| crystal | expt. | theory | average volume per atom [Å^3/atom] |
|---|---|---|---|
| hexagonal MoTe2 | volume 24.96 Å³/atom (diffraction) | BEEF-vdW | 27 |